First-principles data

hybrid DFT (HSE06) run on beta-silver bismuth selenide finished: theoretical Eg = 0.73 eV; vs measured: AgBiSe2 (P-3m1): band gap = 0.6 eV (at an unstated temperature)
DFT (PBEsol) run on monoclinic CoPt3Si4 in #11, +1% biaxial strain in the (010) plane finished: theoretical Eg = 0.00 eV
DFT (PBEsol) run on half-Heusler MgCuBi in F-43m, +2.25% biaxial strain in the (110) plane, other dimensions held finished: density of states within about 0.2 eV of the Fermi energy = 0.211 states/eV per atom, average band velocity magnitude at EF = 7.551 10⁵ m/s, E_strain = 9.288 meV atom⁻¹, mean in-plane stress (negative in compression) = 2.980 GPa
DFT (r2SCAN) run on hexagonal FeSi (iron monosilicide) in #191 finished: theoretical Eg = 0.00 eV; vs measured: FeSi (P213): band gap = 0.06 eV (electrical transport)
DFT (PBE) run on rhombohedral Ni2Mn15Sm2 in #166 finished: length of lattice vector a = 8.690 angstrom, c lattice constant = 11.63 angstrom
DFT (PBE) run on rhombohedral Cd5STe4 in #160 finished: E_form = -0.46 eV atom⁻¹
rigid-ion Morse (force field) run on tetragonal barium titanate in #99, +1.5% biaxial strain in the (001) plane, other dimensions held (remark: doubtful) finished: E_strain = 6.132 meV atom⁻¹, mean in-plane stress (negative in compression) = 4.897 GPa
DFT (r2SCAN) run on cubic NiAs2 (nickel diarsenide) in #225 (remark: without LO-TO splitting) finished: highest-frequency Γ mode without LO–TO splitting = 166 cm^-1
DFT (PBE) run on rhombohedral AgTaO3 (silver tantalate) in #161 finished: E_form = -1.98 eV atom⁻¹
DFT (PBEsol) run on L1₁-ordered CuPt, +1% biaxial strain in the (0001) plane, other dimensions held finished: average band velocity magnitude at EF = 7.210 10⁵ m/s, E_strain = 4.143 meV atom⁻¹, mean in-plane stress (negative in compression) = 5.052 GPa
DFT-LDA run on tetragonal GeVCSn in #115 finished: E_form = 0.64 eV atom⁻¹
DFT (PBEsol) run on rhombohedral MoZrC2 in #166, at 9 GPa finished: average volume per atom = 10.9 Å^3/atom
DFT (PBE) run on monoclinic SnGeSi2O8 in #10, +2% uniaxial strain along [010] finished: average volume per atom = 9.6 Å^3/atom
DFT-LDA run on hexagonal TaNaSeS in #187 finished: lowest optical phonon frequency at Γ (imaginary shown as negative) = 39.19 cm^-1
MACE-MPA-0 (machine-learned potential) run on Mg3GaAlO6 in R3m finished: Hill shear modulus = 42.24 GPa, aggregate Young's modulus Y (VRH) = 115.7 GPa, stiffness matrix element C11 = 205.5 GPa, stiffness matrix element C12 = 152.9 GPa, stiffness matrix element C13 = 89.55 GPa, stiffness matrix element C33 = 255.4 GPa
PW91 run on hexagonal CuNa2LiSe2 in #187, -1% biaxial strain in the (0001) plane finished: average volume per atom = 20.5 Å^3/atom